Computed values

Crystal	Space group	Case	experiment	Functional	Remark	Volume [Å³ per atom]
ZrSeTe	Immm, No. 71	at 4.5 GPa	-	r²SCAN+D3(BJ)	-	27
21H-SiC	P3m1, No. 156	-1% (0001) biaxial strain	unstrained SiC (R3m): volume = 10.33 Å³/atom (diffraction)	r2SCAN meta-GGA	-	10
TiVGe	I4/mmm, No. 139	-	-	DFT-LDA	-	14
Zr<sub>2</sub>Pt<sub>6</sub>B	Fm-3m, No. 225	-	-	vdW-DF3-opt1	-	16
CdS	R3m, No. 160	-	CdS (F-43m): volume = 24.81 Å³/atom (diffraction)	GGA-PBEsol	-	25
Sr2HfZrF12	C222	-	-	PET-MAD-S 1.6 (machine-learned potential)	-	14
Ta<sub>5</sub>Nb	P-3m1, No. 164	under uniaxial strain of -1.5% in the [0001] direction	-	SevenNet-l3i5 (machine-learned potential)	-	18
CsMnBr3	P63/mmc	-	volume = 32.76 Å³/atom (diffraction)	BEEF-vdW	not the ground state	36
LiLu2NbO6	P21/c	-	-	r2SCAN meta-GGA	-	12
Mg<sub>3</sub>Lu<sub>4</sub>Al	P4/mmm, No. 123	-	-	HSE06 hybrid DFT	-	25
rock-salt ZnO	Fm-3m, No. 225	under uniaxial strain of -1.5% in the [001] direction	unstrained ZnO (P63mc): volume = 11.80 Å³/atom (diffraction)	HSE06 hybrid DFT	-	10
Y<sub>2</sub>TaCo<sub>2</sub>	Immm, No. 71	-3% (001) biaxial strain	-	SevenNet-0 (machine-learned potential)	-	19